Computed values

Pd2As (Imm2), no spin by r2SCAN meta-GGA → volume 16.3 Å³ per atom [observed: Pd2As (Cmc21): volume 14.98 Å³/atom (diffraction)]
Gd4C2SeF2 (R-3m) by r2SCAN meta-GGA → largest atomic moment 6.95 μB, magnetisation 0.00 T, lead of parallel spins over the best other order -2 meV per magnetic atom
Zn3Mn2F12 (C2/m) by r2SCAN+U+rVV10 → volume 12.0 Å³ per atom
GeBr (P-3m1), start: r²SCAN by GW (G₀W₀@r2SCAN) → calculated band gap 1.07 eV
lithium iron silicate (Li2FeSiO4) (I-42m) by r2SCAN+U → largest atomic moment 3.36 μB, magnetisation 0.00 T, lead of parallel spins over the best other order -3 meV per magnetic atom
Co6NiPt (Fm-3m) by r2SCAN meta-GGA → density 10.94 g/cm³, energy above competing phases 49 meV/atom, cohesive energy 4.86 eV/atom, states at Fermi level 0.69 per eV per atom
spinel Co3Se4 (Fd-3m) by r2SCAN meta-GGA → formation energy -0.34 eV per atom [observed: Co0.75Se (alloy, γ): formation enthalpy -71.4 kJ/mol, or -0.423 eV/atom (873 K result recalculated to 298 K with estimated heat capacity, isopiestic vapour pressure)]
Chevrel-phase Mo3Te4 by r2SCAN+D4 → volume 25.8 Å³ per atom [observed: volume 24.94 Å³/atom (293 K, diffraction)]
AgMnCrTe4 (Imma) by GGA-PBE → largest atomic moment 3.46 μB, magnetisation 0.37 T, size of the spin polarisation at Fermi level 68 %, lead of parallel spins over the best other order 39 meV per magnetic atom
TlSrI3 (R3c) by r2SCAN meta-GGA → electronic permittivity by r2SCAN 3.78
Na2NiAlO4 (C2/m) by r2SCAN+U → net magnetic moment 0.00 μB per atom
Ta6Nb4Os2Au3 (Cmmm), (001) surface by r2SCAN meta-GGA → surface energy 2.65 J/m²
TiBeSi (P-6m2) by GGA-PBE → formation energy -0.54 eV per atom
RbNaHfF6 (P4/nmm) by r2SCAN meta-GGA → formation energy -3.67 eV per atom
H5P3O5Cl4 (P1) by r2SCAN+D3 → density 1.86 g/cm³
Ti3Pt3Al2 (Cmcm) by r2SCAN meta-GGA → density 10.01 g/cm³, energy above competing phases 102 meV/atom, cohesive energy 5.68 eV/atom, states at Fermi level 0.65 per eV per atom